{"compound": "cubic ZrK3NaSe4", "space_group": "P-43m", "method": "WC", "lowest optical phonon at the zone centre (negative if imaginary) [cm⁻¹]": -45.04}
{"compound": "AgCuAlIn3", "space_group": "I212121", "method": "DFT (r2SCAN)", "density [g/cm³]": 7.147, "mean distance to the nearest neighbour [Å]": 2.673, "lattice constant a [Å]": 6.245, "lattice constant b [Å]": 6.249, "lattice constant c [Å]": 12.93, "mean distance from In to its 10 nearest neighbours [Å]": 2.999}
{"compound": "Fr2LuAgBr6", "space_group": "Fm-3m", "method": "PET-MAD-S 1.6 (machine-learned potential)", "remark": "without LO-TO splitting", "top optical phonon [cm⁻¹]": 176}
{"compound": "tetragonal NbLu2PO8", "space_group": "P-42m", "method": "r²SCAN+D3(BJ)", "volume [Å³ per atom]": 11.0}
{"compound": "hexagonal Sr5BaO6", "space_group": "P-62m", "method": "DFT (PBEsol)", "static permittivity": 16.5}
{"compound": "tetragonal AlZnTi2", "space_group": "I4/mmm", "method": "MACE-MPA-0 (machine-learned potential)", "remark": "without LO-TO splitting", "top optical phonon [cm⁻¹]": 301}
{"compound": "β-Ga2O3", "space_group": "C2/m", "system": "-2% isotropic strain within the (001) plane", "method": "DFT (r2SCAN)", "energy relative to the unstrained cell [meV/atom]": 9.199, "mean in-plane stress, positive in tension [GPa]": -6.950}
{"compound": "MgCd2S2Se", "space_group": "P1", "method": "hybrid DFT (HSE06)", "lowest optical phonon at the zone centre (negative if imaginary) [cm⁻¹]": 54.60}
{"compound": "tetragonal Lu2SrS2H4", "space_group": "I4/mmm", "method": "DFT (r2SCAN)", "calculated band gap [eV]": 0.67}
{"compound": "tetragonal AlCuPt2", "space_group": "P4mm", "method": "hybrid DFT (HSE06)", "remark": "doubtful: it includes the strain energy of another functional's geometry", "energy of formation [eV per atom]": -0.58}
{"compound": "rhombohedral HfS2", "space_group": "R-3m", "method": "revTPSS", "calculated band gap [eV]": 1.09, "observed": "HfS2 (P-3m1): band gap = 1.96 eV (indirect)"}
{"compound": "orthorhombic SnZnO3", "space_group": "Amm2", "method": "MS1", "volume [Å³ per atom]": 17.0}
{"compound": "BaMgOPo", "space_group": "P63mc", "system": "+2% biaxial strain in the (0001) plane", "method": "DFT (PBEsol)", "calculated smallest direct gap [eV]": 1.822}
{"compound": "monoclinic Al4SrS7", "space_group": "C2/c", "system": "-2% uniaxial strain parallel to [010]", "method": "PET-MAD-S 1.6 (machine-learned potential)", "volume [Å³ per atom]": 24.1}
{"compound": "Rh3Sn", "space_group": "Pm-3m", "system": "on the lattice of Ni3Sn", "method": "rev-vdW-DF2", "density of states within about 0.2 eV of the Fermi level [states/eV per atom]": 0.811, "mean Fermi velocity [10⁵ m/s]": 3.978}
{"compound": "CdSiP2 chalcopyrite", "system": "+2.4% uniaxial strain parallel to [110]", "method": "DFT (LDA)", "energy relative to the unstrained cell [meV/atom]": 3.850, "uniaxial stress, positive in tension [GPa]": 2.491}
{"compound": "monoclinic Al3GaN3As", "space_group": "Pm", "system": "+0.8% uniaxial strain parallel to [100]", "method": "PET-OMat-S (machine-learned potential)", "energy relative to the unstrained cell [meV/atom]": 0.579, "uniaxial stress, positive in tension [GPa]": 1.768}
{"compound": "triclinic InLi2RbBr5Cl", "space_group": "P1", "system": "pressurized to 2 GPa", "method": "DFT (LDA)", "calculated band gap [eV]": 2.85}
{"compound": "tetragonal Al5CoY", "space_group": "P4/mmm", "method": "DFT (r2SCAN)", "lowest optical phonon at the zone centre (negative if imaginary) [cm⁻¹]": 164.9}
{"compound": "rhombohedral ordered Mg0.6Zn0.4S0.6Se0.4", "space_group": "R3m", "system": "pressurized to 1 GPa", "method": "AM05", "calculated smallest direct gap [eV]": 2.104}
{"compound": "cubic antiperovskite Ca3GeO", "space_group": "Pm-3m", "method": "r²SCANh", "volume [Å³ per atom]": 20.8, "observed": "volume = 21.14 Å³/atom (diffraction)"}
{"compound": "rhombohedral Ga2BiLaO6", "space_group": "R3", "method": "SevenNet-l3i5 (machine-learned potential)", "lowest optical phonon at the zone centre (negative if imaginary) [cm⁻¹]": 101.4}
{"compound": "rock-salt TiC", "system": "uniaxially strained by +1.5% along [110], zero transverse strain", "method": "TPSS", "calculated band gap [eV]": 0.00}
{"compound": "monoclinic Hf3Sr2O8", "space_group": "C2/m", "system": "pressurized to 1.5 GPa", "method": "DFT (r2SCAN)", "lattice constant a [Å]": 11.79, "lattice constant b [Å]": 6.496, "lattice constant c [Å]": 5.436, "density [g/cm³]": 7.159, "mean distance to the nearest neighbour [Å]": 2.120, "shortest distance from Hf to its first shell of neighbours [Å]": 2.033}